rhombohedral SbI3 (R-3)
functional: DFT-LDA
volume: 38.9 Å³ per atom
measured: volume = 42.20 Å³/atom (diffraction)